Computed values

PbSrSn2O6 in Fm-3m, No. 225
functional: r²SCAN
remark: without LO-TO splitting
highest zone-center phonon: 821 cm⁻¹

zinc germanium nitride (ZnGeN2) in R3m, No. 160
functional: MACE-MPA-0 (machine-learned potential)
remark: without LO-TO splitting
highest zone-center phonon: 712 cm⁻¹
expt.: ZnGeN2 (Pna21): highest zone-centre phonon 785.9 cm⁻¹ (single crystal, polarized micro-Raman)

ScSb3Se2Te4 in R3m, No. 160
functional: MACE-MPA-0+D3(BJ) (machine-learned potential)
remark: without LO-TO splitting
highest zone-center phonon: 228 cm⁻¹

GeMg2Se3 in P-3m1, No. 164
functional: PET-OMat-S (machine-learned potential)
remark: without LO-TO splitting
highest zone-center phonon: 300 cm⁻¹

NiAl7 in I4/mmm, No. 139
functional: MEAM (force field)
remark: without LO-TO splitting
highest zone-center phonon: 389 cm⁻¹

carbon (C), two-dimensional structure
functional: GGA-PBE
remark: without LO-TO splitting
highest zone-center phonon: 1564 cm⁻¹

AlGaN2 in P4/mmm, +1% uniaxial strain along [110], other dimensions held
functional: PBE+D3(BJ)
remark: without LO-TO splitting
highest zone-center phonon: 645 cm⁻¹

GdYN2 in P-6m2, No. 187, under 5 GPa
functional: GGA-PBEsol
remark: without LO-TO splitting
highest zone-center phonon: 446 cm⁻¹

NaGaS2 in I4/mcm, No. 140
functional: r²SCAN
remark: without LO-TO splitting
highest zone-center phonon: 408 cm⁻¹

ZrNb2TiSi4 in Pmm2
functional: PET-OMat-S (machine-learned potential)
remark: without LO-TO splitting
highest zone-center phonon: 386 cm⁻¹

zinc-blende ZnSe in F-43m
functional: GGA-PBE
remark: without LO-TO splitting
highest zone-center phonon: 195 cm⁻¹
expt.: highest zone-centre phonon 205 cm⁻¹ (zinc blende, powder, 300 K, Raman scattering)

HgCd2SeTe2 in I-4m2, on the lattice of HgZn2SeTe2
functional: PET-OMat-S (machine-learned potential)
remark: without LO-TO splitting
highest zone-center phonon: 204 cm⁻¹

Sc3BPb in Pm-3m, No. 221
functional: PET-MAD-S 1.6 (machine-learned potential)
remark: without LO-TO splitting
highest zone-center phonon: 479 cm⁻¹

ordered Hf0.5Zr0.5Se2 in P-4m2, No. 115, under 3 GPa
functional: GGA-PBEsol
remark: without LO-TO splitting
highest zone-center phonon: 240 cm⁻¹

ScGa2AlN4 in P-42m, No. 111
functional: PET-OMat-S (machine-learned potential)
remark: without LO-TO splitting
highest zone-center phonon: 676 cm⁻¹

MnCoTe in F-43m, No. 216
functional: SevenNet-l3i5 (machine-learned potential)
remark: without LO-TO splitting
highest zone-center phonon: 235 cm⁻¹

GaLuO3 in Imm2, No. 44
functional: GGA-PBEsol
remark: without LO-TO splitting
highest zone-center phonon: 762 cm⁻¹

Ru3Co3Ni in R3m, No. 160
functional: MACE-MPA-0 (machine-learned potential)
remark: without LO-TO splitting
highest zone-center phonon: 235 cm⁻¹

Pb2HfZrO6 in P4/mmm
functional: MACE-MPA-0 (machine-learned potential)
remark: without LO-TO splitting
highest zone-center phonon: 740 cm⁻¹

TaRuRhCo in Pmmm, No. 47
functional: PET-OMat-S (machine-learned potential)
remark: without LO-TO splitting
highest zone-center phonon: 221 cm⁻¹

NiSi2 in Fm-3m, +3.6% uniaxial strain along [001]
functional: PET-OMat-S (machine-learned potential)
remark: without LO-TO splitting
highest zone-center phonon: 305 cm⁻¹

ordered Rb0.5K0.5Cl in P4/mmm, No. 123, under uniaxial strain of +1% in the [100] direction
functional: r²SCAN
remark: without LO-TO splitting
highest zone-center phonon: 148 cm⁻¹

hexagonal Rb3Sb in P63/mmc, -3% uniaxial strain along [1-100]
functional: GGA-PBEsol
remark: without LO-TO splitting
highest zone-center phonon: 99 cm⁻¹

TiHfCN in P4/mmm, No. 123, (001) in-plane biaxial strain of +2%
functional: PET-OMat-S (machine-learned potential)
remark: without LO-TO splitting
highest zone-center phonon: 586 cm⁻¹

Li3In in Fm-3m, No. 225
functional: PET-OMat-S (machine-learned potential)
remark: without LO-TO splitting
highest zone-center phonon: 348 cm⁻¹

YNi2Ge2 in I4/mmm, No. 139
functional: r²SCAN
remark: without LO-TO splitting
highest zone-center phonon: 259 cm⁻¹

Hf3Ge2 in P4/mbm, No. 127
functional: GGA-PBE
remark: without LO-TO splitting
highest zone-center phonon: 239 cm⁻¹

Sn3STe2 in P-3m1
functional: GGA-PBE
remark: without LO-TO splitting
highest zone-center phonon: 172 cm⁻¹

B27 titanium monosilicide, under uniaxial strain of +1.5% in the [010] direction
functional: GGA-PBE
remark: without LO-TO splitting
highest zone-center phonon: 437 cm⁻¹

RbO3Cl in R3m, No. 160
functional: GGA-PBE
remark: without LO-TO splitting
highest zone-center phonon: 877 cm⁻¹

alpha-germanium monotelluride in R3m, No. 160
functional: r²SCAN+rVV10
remark: without LO-TO splitting
highest zone-center phonon: 148 cm⁻¹
expt.: highest zone-centre phonon 127 cm⁻¹ (rhombohedral ferroelectric, Raman scattering)

RuCo4Si10 in I4/mmm
functional: PET-OMat-S (machine-learned potential)
remark: without LO-TO splitting
highest zone-center phonon: 374 cm⁻¹